Calculated properties

At the GGA-PBEsol level, the scandium aluminum nitride Sc4Al3N7 (space group Immm, #71) shows a theoretical smallest direct gap of 0.681 eV.
According to HSE06@PBE, Li4Cl3Br (space group C2/m, #12) (+3% biaxial strain parallel to (001)) has a theoretical smallest direct gap of 6.669 eV.
At the HSE06@PBE level, the indium gallium nitride In3Ga2N5 (space group Cm, #8) (+1.5% [010] uniaxial strain) shows a theoretical smallest direct gap of 1.136 eV.
At the GGA-PBE level, tetragonal perovskite barium metaplumbate (remark: doubtful: the gap is so narrow that the bands may be crossed or inverted) shows a theoretical smallest direct gap of 0.039 eV.
According to GGA-PBEsol, 14H-SiC (space group P3m1) has a theoretical smallest direct gap of 2.825 eV. In experiments on SiC (cubic, F-43m), the smallest direct gap is 6.0 eV (300 K).
At the PBE0@PBE level, SnSiC2 (space group R3m, #160) shows a theoretical smallest direct gap of 3.705 eV.
According to GGA-PBE, zinc sulfide (ZnS) (space group P63/mmc, #194) (with the lattice vectors of NiS) has a theoretical smallest direct gap of 2.723 eV. When unstrained ZnS (zincblende, F-43m) is measured, the band gap is 3.54 eV (300 K, direct).
At the HSE06@PBE level, Hf3ZrO8 (space group P-4m2) shows a theoretical smallest direct gap of 6.481 eV.
According to r2SCAN meta-GGA, potassium iodide (KI) (space group Fm-3m, #225) has a theoretical smallest direct gap of 4.594 eV. Experiment gives it an optical gap of 5.8 eV (lowest absorption peak).
According to GGA-PBE, corundum-type In2O3 (space group R-3c) has a theoretical smallest direct gap of 1.022 eV. Measurements on In2O3 (Ia-3) find an optical gap of 3.7 eV.
According to rSCAN, the scandium indium nitride ScIn3N4 (space group P3m1, #156) (+1.6% biaxial strain parallel to (0001)) has a theoretical smallest direct gap of 0.925 eV.
At the HSEsol level, AlB5P6 (space group Pm, #6) shows a theoretical smallest direct gap of 1.222 eV.
At the WC level, CdZnSSe (space group P3m1, #156) shows a theoretical smallest direct gap of 0.548 eV. When Cd0.5Zn0.5S0.5Se0.5 (wurtzite, P63mc) is measured, the band gap is 2.43 eV (film, 300 K, optical transmission).
According to GLLB-SC, the tungsten molybdenum sulfide WMoS4 (space group P-3m1, #164) has a theoretical smallest direct gap of 1.814 eV. Measurements on Mo0.5W0.5S2 (alloy, P63/mmc) find a smallest direct gap of 1.86 eV (300 K, A exciton transition energy, exciton binding not added).
According to rev-vdW-DF2, YAlO3 (space group R-3c) (+0.5% biaxial strain in the (0001) plane) has a theoretical smallest direct gap of 5.130 eV.
According to GW (G0W0@PBE), antifluorite lithium sulfide (space group Fm-3m, #225) (+2% biaxial strain parallel to (001)) has a theoretical smallest direct gap of 5.849 eV.